antifluorite Na2Se (Fm-3m); HSE06+D3; lattice constant a: 6.616 Å [expt.: a = 6.823 Å (antifluorite)]
szomolnokite (FeSO₄·H₂O); r2SCAN+rVV10; lattice constant a: 6.997 Å; lattice constant b: 7.543 Å; lattice constant c: 7.518 Å; cell angle β: 116.37 degrees [expt.: a = 7.086, b = 7.55 Å (295 K, synchrotron powder X-ray diffraction, on the paper's own axes)]
cubic Pd₂ZrSn (Fm3̄m); r²SCAN; lattice constant a: 6.595 Å [expt.: a = 6.561 Å (cubic MnCu2Al-type full Heusler, 300 K, powder XRD)]
perovskite barium metastannate; vdW-DF3-opt2; lattice constant a: 4.141 Å [expt.: a = 4.117 Å (cubic)]
HoAu2 (I4/mmm); PBE; lattice constant a: 3.729 Å; lattice constant c: 9.038 Å [expt.: a = 3.676, c = 8.934 Å (CaC2 type)]
L21 Ru₂MnGa; HSEsol; lattice constant a: 5.926 Å [expt.: a = 5.992 Å (L21, 298 K)]
NaCl-type sodium bromide; PBE; lattice constant a: 6.035 Å [expt.: a = 5.96 Å (cubic, single crystal)]
monoclinic caustic potash (P2₁/c); rev-vdW-DF2; lattice constant a: 5.634 Å; lattice constant b: 3.943 Å; lattice constant c: 7.886 Å; cell angle β: 110.85 degrees [expt.: a = 5.947 Å (77 K, neutron powder diffraction, on the paper's own axes)]
monoclinic Ni₃Sn₄ (C2/m); B3LYP; lattice constant a: 12.505 Å; lattice constant b: 4.041 Å; lattice constant c: 5.321 Å; cell angle β: 103.99 degrees [expt.: a = 12.214, b = 4.06, c = 5.219 Å (diffraction, on the paper's own axes)]
NaCl-type hafnium(IV) carbide; PBEsol; lattice constant a: 4.613 Å [expt.: a = 4.638 Å]
hexagonal Pt₂B (P6₃/mmc); AM05; lattice constant a: 2.891 Å; lattice constant c: 10.331 Å
orthorhombic calcium silicon nitride (Pbca); r2SCAN0; lattice constant a: 5.101 Å; lattice constant b: 10.155 Å; lattice constant c: 14.725 Å [expt.: a = 5.123, b = 10.207, c = 14.823 Å (150 K, diffraction, on the paper's own axes)]
orthorhombic Rb₄Ge(P₂Se₆)₂ (Pca2₁); AM05 (remark: it relaxed far from the starting structure); lattice constant a: 14.962 Å; lattice constant b: 7.393 Å; lattice constant c: 24.750 Å [expt.: a = 14.188, b = 7.357, c = 24.291 Å (293 K, diffraction, on the paper's own axes)]
monoclinic BiVO₂(SeO₃)₂ (P2₁/c); SCAN; lattice constant a: 6.814 Å; lattice constant b: 7.118 Å; lattice constant c: 27.232 Å; cell angle β: 90.30 degrees
kotoite-type trimagnesium diborate; r2SCAN+D3; lattice constant a: 4.486 Å; lattice constant b: 5.364 Å; lattice constant c: 8.375 Å [expt.: a = 4.497, b = 5.398, c = 8.416 Å (diffraction, on the paper's own axes)]
tetragonal plumbous oxide (P4/nmm); r2SCAN+D3; lattice constant a: 3.981 Å; lattice constant c: 5.075 Å [expt.: a = 3.963, c = 5.009 Å (182 K, diffraction)]
CsBiGeS4 (P21/c); PBEsol; lattice constant a: 6.558 Å; lattice constant b: 6.797 Å; lattice constant c: 19.131 Å; cell angle β: 112.59 degrees
A15 vanadium-gallium; vdW-DF3-opt2; lattice constant a: 4.745 Å [expt.: a = 4.816 Å (A15)]
monoclinic diphosphorus pentaselenide (P2₁/c); rVV10; lattice constant a: 7.009 Å; lattice constant b: 20.337 Å; lattice constant c: 5.770 Å; cell angle β: 113.61 degrees
Heusler Ni₂ZrAl; AM05; lattice constant a: 6.053 Å [expt.: a = 6.12 Å]
cubic scandium(III) fluoride (Pm3̄m); PBE0; lattice constant a: 4.033 Å [expt.: a = 4.011 Å (cubic ReO3-type, synchrotron X-ray powder diffraction)]
Ba5Ta4O15 (P-3m1); B3LYP; lattice constant a: 5.853 Å; lattice constant c: 12.004 Å [expt.: a = 5.789, c = 11.82 Å (298 K, powder X-ray diffraction)]
Nowotny–Juza LiCdP; vdW-DF2; lattice constant a: 6.292 Å [expt.: a = 6.096 Å (MgAgAs type)]
Heusler Cu₂MnIn; vdW-DF3-opt2; lattice constant a: 6.145 Å [expt.: a = 6.206 Å (L21, 298 K)]
1T-titanium(IV) telluride; PBE0; lattice constant a: 3.783 Å; lattice constant c: 7.061 Å [expt.: a = 3.79, c = 6.45 Å (CdI2 type)]
orthorhombic zinc monoarsenide; r2SCAN-L; lattice constant a: 5.717 Å; lattice constant b: 7.240 Å; lattice constant c: 7.570 Å [expt.: a = 5.679, b = 7.277, c = 7.559 Å (powder, X-ray diffraction, on the paper's own axes)]
rock-salt silver monobromide; LDA; lattice constant a: 5.585 Å [expt.: a = 5.78 Å (cubic)]
Th3P4-type trizirconium tetranitride; r2SCAN-L; lattice constant a: 6.775 Å [expt.: a = 6.74 Å (cubic (c-Zr3N4))]
hexagonal beryllium (P6₃/mmc); PBEsol; lattice constant a: 2.254 Å; lattice constant c: 3.560 Å [expt.: a = 2.27, c = 3.59 Å (hexagonal)]
tetragonal EuIrGe₃ (I4mm); revPBE; lattice constant a: 4.484 Å; lattice constant c: 10.195 Å [expt.: a = 4.43, c = 10.041 Å (tetragonal BaNiSn3-type, powder XRD)]
ZrPt (Cmcm); optB88-vdW; lattice constant a: 3.463 Å; lattice constant b: 10.409 Å; lattice constant c: 4.292 Å
ThSi (Pnma); RPBE; lattice constant a: 8.015 Å; lattice constant b: 4.153 Å; lattice constant c: 5.928 Å [expt.: a = 7.88, b = 4.15, c = 5.89 Å (diffraction, on the paper's own axes)]